Compound  Symmetry  System  Method  Remark  Result  experiment
MgPbBi2  P4/mmm, tetragonal  -  PET-OMat-S (machine-learned potential)  -  min. optical phonon freq. at Γ (imag. as negative) 20.58 1/cm  -
MgCuO2  P4mm, tetragonal  -  r²SCAN  -  DOS within ~0.2 eV of E_F 0.175 states/eV per atom; Fermi-surface average of v_F 6.543 10⁵ m/s  -
MgZnSn2O6  R3  -  rigid-ion Morse (force field)  -  bulk modulus K 149 GPa  -
KScSn2O6  P4/mmm, tetragonal  -  r²SCAN  -  conduction-band effective mass 0.38 m₀  -
Ta2NbMoC4  C2/m, monoclinic  (100) in-plane biaxial strain of +1.5%  PBEsol  -  lattice parameter a 10.23 Å; b-axis length 3.165 Å; c-axis lattice parameter 5.505 Å; ρ_calc 11.34 g cm⁻³; average nearest-neighbor distance 2.201 Å; shortest Mo–neighbor distance in the first coordination shell 2.226 Å  -
Li2SbNbO6  P4/m, tetragonal  -  r²SCAN  -  ΔH_f -2.19 eV atom⁻¹  -
ordered PtPdGe0.5Si1.5  Pm, monoclinic  (001) in-plane biaxial strain of -1%  PET-OMAD-S (machine-learned potential)  -  average volume per atom 14.9 A^3/atom  -
ordered Mg0.4Zn0.6O  Cm, monoclinic  -  SevenNet-0 (machine-learned potential)  -  average volume per atom 12.4 A^3/atom  -
ordered Hf0.25Zr0.75SiO  I4mm, tetragonal  -  r²SCAN  -  calculated electronic band gap 0.00 eV  -
NbN  Fm-3m  at 4 GPa  rVV10  without LO-TO splitting  ω_max(Γ) 379 1/cm  -
ZnTe  P6_422, hexagonal  -  PBE  -  average volume per atom 26.6 A^3/atom  ZnTe (F-43m): volume = 28.22 Å³/atom (diffraction)
ordered Mg0.25Cd0.25Zn0.5O  Amm2, orthorhombic  -  PBEsol+D3  -  average volume per atom 13.2 A^3/atom  -
Al6N5P  P3m1, trigonal  -  LDA  -  DOS within ~0.4 eV of E_F 0.079 states/eV per atom  -
Mg3Hg3S4Se2  Cm  -  SevenNet-l3i5 (machine-learned potential)  -  average volume per atom 22.7 A^3/atom  -
ordered Zr0.5Ti0.5O2  P-4m2, tetragonal  -  GW (G0W0@PBEsol)  -  calculated electronic band gap 3.97 eV  Zr0.5Ti0.5O2 (alloy, Pbcn): band gap = 3.65 eV (diffuse reflectance at room temperature)
ThSbTe  P4/nmm, tetragonal  (100) in-plane biaxial strain of -2%  r²SCAN  -  c-axis lattice parameter 8.992 Å; ρ_calc 8.982 g cm⁻³; average nearest-neighbor distance 3.226 Å; shortest Te–neighbor distance in the first coordination shell 3.283 Å; distance from tellurium to the furthest atom in its first coordination sphere 3.288 Å; relative change in the (100) interplanar spacing 2.024 %  -